formula & space group & case & experimental value & method & remark & theoretical E$_g$ [eV] \\
\hline
tetragonal zinc tin antimonide (ZnSnSb$_2$) & #122 & (110) face, film thickness 4.5 Å & bulk ZnSnSb2 (chalcopyrite, I-42d): band gap = 0.4 eV (298 K) & PBE & - & 0.54 \\
zinc-blende aluminum arsenide & #216 & - & band gap = 2.15 eV (zincblende, 300 K, indirect) & GW (G0W0 from PBE) & - & 1.94 \\
tetragonal potassium aluminum tetrafluoride (KAlF$_4$) & #119 & - & - & HSE06@PBE & - & 8.63 \\
Cd2ZnS2Se & Imm2 & (010) surface, 12.2 Å film & - & HSE06@PBE & - & 2.39 \\
monoclinic Au$_3$Al$_2$GaTe$_6$ & #8 & - & - & PBEsol & - & 0.00 \\
rock-salt magnesia(110) surface & - & film thickness 6.0 Å & bulk MgO (Fm-3m): band gap = 7.8 eV (direct) & PBE+D3(BJ) & - & 1.97 \\
orthorhombic Ta$_2$CrSi$_6$(001) surface & #21 & film thickness 12.9 Å & - & PBEsol & doubtful & 0.00 \\
rhombohedral ordered AlP$_{0.6}$As$_{0.4}$(11$\bar{2}$0) surface & #160 & film thickness 7.9 Å & - & HSE03 & - & 1.79 \\
AlB2-type chromium diboride & #191 & - & band gap = 0 eV (a metal, no gap) & PBEsol & - & 0.00 \\
triclinic ordered Na$_{0.5}$Li$_{0.5}$Ag$_4$Cl$_5$ & #2 & - & - & B3LYP & - & 3.21 \\
monoclinic HfMoS$_4$ & #6 & freestanding sheet, 1L & - & LDA & - & 0.00 \\
rock-salt CdS & Fm-3m & (001) surface, 10.8 Å film & bulk CdS (phase not stated): band gap = 2.42 eV (direct, bulk) & PBE & - & 0.40 \\
SnPb3O4 & I4mm & sheet, 2 layers & - & HSE06@PBE & - & 2.33 \\
monoclinic CSi$_3$ & #8 & - & - & GFN1-xTB (tight binding) & - & 0.00 \\
orthorhombic MgSn$_3$O$_4$ & #25 & freestanding sheet, 2-layer-thick film & - & HSE06 & - & 1.69 \\
r-boron nitride & #160 & - & optical gap = 5.95 eV (3-layer polytype, 8 K, micro-photoluminescence) & HSE06 & - & 5.43 \\
δ-titanium mononitride(110) surface & - & film thickness 10.5 Å & bulk TiN (rock-salt (B1), Fm-3m): band gap = 0 eV (a metal, no gap) & WC & - & 0.00 \\
Pt3SSe5 & P31m & sheet, 1 layer & - & PBE & - & 1.52 \\
Zn2SeS & P-4m2 & - & - & r2SCANh & - & 2.89 \\
Ru2Co4PtGe2Si2 & P3m1 & - & - & MS2 & - & 0.00 \\
Cd3HgSTe3 & R3m & - & - & HSE06@PBE & - & 0.99 \\
monoclinic Ba$_2$LaSbO$_6$ & #12 & - & - & PBE0@PBE & - & 6.58 \\
monoclinic ordered LiGa$_{0.5}$Al$_{0.5}$O$_2$ & #12 & - & - & HSE06@PBE & - & 6.23 \\
Janus SnSSe & P3m1 & sheet, 3 layers & SnSSe (alloy, P-3m1): band gap = 1.59 eV (nanostructure, diffuse reflectance) & r2SCAN+rVV10 & - & 0.90 \\
orthorhombic ordered Hf$_{0.25}$Zr$_{0.75}$S$_2$ & #21 & - & - & revTPSS & - & 0.46 \\
BiAsSe2Te & R3m & sheet, 3 layers & - & HSE06@PBE & - & 0.80 \\
orthorhombic LiC(010) surface & #71 & film thickness 12.0 Å & - & HSE06 & - & 4.00 \\
orthorhombic RhPtO$_4$(010) surface & #65 & film thickness 12.8 Å & - & WC & - & 0.00 \\
monoclinic Hf$_2$ZrS$_4$Te$_2$ & #12 & freestanding sheet, 1L & - & r2SCAN & - & 0.83 \\
tetragonal sodium lanthanum sulfide (NaLaS$_2$) & #141 & - & - & PBE & - & 2.26 \\
HfTiO4 & I-4m2 & (100) surface, 7.8 Å film & HfTiO4 (orthorhombic, Pbcn): optical gap = 3.42 eV (film, annealed, indirect allowed transition, XPS Hf:Ti 0.38:0.62, optical absorption) & HSE06 & - & 4.63 \\
monoclinic ordered In$_{0.5}$Ga$_{0.5}$AlO$_3$ & #8 & - & - & HSE06@PBE & - & 4.18 \\